First-principles data

PBE gives AlCu$_{2}$Pt (No. 12) (+1% uniaxial strain along [100]) an a-axis length of 9.284 Å, a lattice parameter b of 2.804 Å, a unit-cell parameter c of 4.364 Å, a theoretical density of 10.65 g/cm³, a mean nearest-neighbor separation of 2.590 Å and a minimum distance from Al to its nearest neighbors of 2.593 Å.
PET-OMAD-S (machine-learned potential) predicts that ordered Ge$_{0.9}$Si$_{0.1}$ (No. 160) has a G$_{Hill}$ of 40.85 GPa, a polycrystalline Young's modulus (Hill) of 101.8 GPa, a C11 of 127.3 GPa, a C12 of 40.21 GPa, a C13 of 32.54 GPa and a C33 of 134.9 GPa.
r²SCAN gives SnSi$_{2}$Ge$_{3}$ (No. 9) (-0.75% biaxial strain in the (001) plane) a first-shell Sn bond distance (max.) of 2.619 Å and a perpendicular strain ε$_{⊥}$ along the (001) normal of 0.281 %.
As measured, ScPO4 (I41/amd) has an optical gap of 7.5 eV (powder, exciton peak in VUV luminescence excitation spectrum). PBEsol predicts that zircon-type ScPO$_{4}$ (No. 141) has a theoretical band-gap energy of 4.68 eV.
PBEsol gives SnKF$_{3}$ (No. 221) a bulk modulus B of 47 GPa.
PBE predicts that Bi$_{6}$Cd$_{8}$NaCs (No. 47) (+1.5% biaxial strain in the (001) plane, other dimensions held) has a mean nearest-neighbor separation of 3.162 Å, a minimum distance from Cs to its nearest neighbors of 4.064 Å and a first-shell Cs bond distance (max.) of 4.982 Å.
Experiment gives TiS2 (P-3m1) a volume of 18.96 Å³/atom (diffraction). r²SCAN+rVV10 predicts that TiS$_{2}$ (No. 164) has an atomic volume of 19.2 Å³ per atom.
AM05 predicts that In2AlP2As (P3m1) (-1.5% biaxial strain in the (0001) plane) has an electron effective mass of 0.07 m0.
MACE-MPA-0 (machine-learned potential) predicts that TiZrBa$_{2}$O$_{6}$ (No. 123) (+1.5% uniaxial strain along [110], other dimensions held) has a strain-induced change in total energy of 2.715 meV per atom and a σ (uniaxial, tension positive) of 4.004 GPa.
PBE gives Zr$_{2}$SrPbO$_{6}$ (No. 99) an atomic volume of 14.8 Å³ per atom.
PET-OMAD-S (machine-learned potential) predicts that La$_{3}$Si$_{2}$N$_{3}$O$_{4}$ (No. 119) (remark: without LO-TO splitting) has an ω$_{max}$(Γ) of 917 1/cm.
PBE predicts that Ta$_{3}$ZrSi$_{4}$ (No. 25) has an atomic volume of 16.6 Å³ per atom.
Measurements on unstrained TiBaO3 (P4mm) find an electron mass of 6.5 m_e. optB86b-vdW predicts that tetragonal TiBaO$_{3}$ (-1% uniaxial strain along [100]) has an electron effective mass of 0.63 m0.
In the lab, BAs (F-43m) shows a density of 5.22 g/cm³ and a = 4.777 Å. PBE gives cubic BAs (F-43m) a theoretical density of 5.096 g/cm³, a mean nearest-neighbor separation of 2.086 Å, an a-axis length of 4.816 Å and an average nearest-neighbor distance at the 4-coordinate B site of 2.086 Å.
When unstrained ZrMo2 (Laves, Fd-3m) is measured, the band gap is 0 eV (a metal, no gap). LDA predicts that C15 ZrMo2 (Fd-3m) (+1.6% biaxial strain in the (001) plane, other dimensions held) has a theoretical band-gap energy of 0.00 eV.
PBE gives Rh$_{3}$W (No. 194) (+2% biaxial strain in the (0001) plane) a perpendicular strain ε$_{⊥}$ along the (0001) normal of -1.411 %.
PBEsol predicts that NiCoSi$_{4}$ (No. 123) (at 6 GPa) has an a-axis length of 3.736 Å, a unit-cell parameter c of 5.273 Å, a theoretical density of 5.189 g/cm³, a mean nearest-neighbor separation of 2.278 Å, a minimum distance from Co to its nearest neighbors of 2.274 Å and a first-shell Co bond distance (max.) of 2.274 Å.
mBJ predicts that Hg2HfSe4 (I-4) has a theoretical band-gap energy of 1.61 eV.
Measurements on PbS (Fm-3m) find a bulk modulus of 52.9 GPa. LDA predicts that galena (PbS) has a bulk modulus B of 65 GPa.
PBE predicts that MnK$_{2}$PI (No. 46) (+3% biaxial strain in the (100) plane, other dimensions held) (remark: not the ground state; doubtful: the gap is so narrow that the bands may be inverted) has an orientationally averaged effective hole mass (harmonic average) of 2.549 m0.
rev-vdW-DF2 gives GeSi$_{4}$C$_{4}$Sn (No. 156) an atomic volume of 13.4 Å³ per atom.
r²SCAN gives ordered Cd$_{0.5}$Zn$_{0.5}$ (No. 227) a lowest ω$_{opt}$(Γ) (< 0 if imaginary) of 78.00 1/cm.
PET-OMAD-S (machine-learned potential) predicts that half-Heusler BiCuMg (+1.5% biaxial strain in the (110) plane) (remark: without LO-TO splitting) has an ω$_{max}$(Γ) of 191 1/cm.
SevenNet-0 (machine-learned potential) predicts that GeHf$_{2}$N$_{4}$ (No. 6) (remark: without LO-TO splitting) has an ω$_{max}$(Γ) of 823 1/cm.